{"compound": "trigonal AgC2N3", "space_group": "P3121", "system": "+1% uniaxial strain along [1-100]", "method": "mTASK", "calculated E_g (direct) [eV]": 4.733}
{"compound": "Cd2SeTe", "space_group": "P-4m2", "method": "PBE0", "calculated E_g (direct) [eV]": 1.752}
{"compound": "HgCd5S3Se3", "space_group": "P3m1", "method": "GW (G0W0@r2SCAN)", "calculated E_g (direct) [eV]": 1.208}
{"compound": "Ca2BiNbO6", "space_group": "C2/m", "method": "r2SCAN meta-GGA", "calculated E_g (direct) [eV]": 2.393}
{"compound": "BaSiN2", "space_group": "Cmce", "measured": "optical gap = 4.1 eV (roughly, at an unstated temperature)", "method": "r2SCAN meta-GGA", "calculated E_g (direct) [eV]": 3.575}
{"compound": "zinc-blende cadmium telluride", "system": "biaxially strained by +1% in the (110) plane", "measured": "unstrained CdTe (β, F-43m): band gap = 1.44 eV (300 K)", "method": "r2SCAN meta-GGA", "calculated E_g (direct) [eV]": 1.067}
{"compound": "Ba2CdIn2O6", "space_group": "C2/m", "method": "HISS", "calculated E_g (direct) [eV]": 3.317, "harmonic mean of the directional hole effective masses [m0]": 1.375}
{"compound": "orthorhombic tridymite (silicon dioxide)", "space_group": "C2221", "system": "biaxially strained by +0.5% in the (001) plane", "measured": "unstrained SiO2 (P42/mnm): optical gap = 8.75 eV (single crystal, 290 K, optical absorption threshold)", "method": "HSE06 hybrid DFT", "calculated E_g (direct) [eV]": 7.379}
{"compound": "Sr2ZnCdO2S2", "space_group": "Cm", "method": "r2SCAN+D3(BJ)", "calculated E_g (direct) [eV]": 2.585}
{"compound": "Cd3Zn3Se2Te4", "space_group": "Cm", "method": "HSE06 hybrid DFT", "calculated E_g (direct) [eV]": 1.208}
{"compound": "ScAuS2", "space_group": "P3m1", "method": "HSE06 hybrid DFT", "calculated E_g (direct) [eV]": 2.286}
{"compound": "Be4ZnSe5", "space_group": "R3m", "method": "B1WC", "calculated E_g (direct) [eV]": 3.919}
{"compound": "HfSeTe", "space_group": "P63mc", "method": "HSE06+D3(BJ)", "remark": "doubtful: the gap is so narrow that the bands may be crossed or inverted", "calculated E_g (direct) [eV]": 1.212}
{"compound": "Ba2NH (barium nitride hydride)", "space_group": "P-3m1", "method": "HSE06 hybrid DFT", "calculated E_g (direct) [eV]": 2.377}
{"compound": "PbLaS2F", "space_group": "P4/nmm", "method": "HSE06 hybrid DFT", "calculated E_g (direct) [eV]": 1.343}
{"compound": "Sn3TeSe5", "space_group": "R3", "system": "(0001) in-plane biaxial strain of +1.5%, no out-of-plane cell relaxation", "method": "HSE06 hybrid DFT", "calculated E_g (direct) [eV]": 1.146}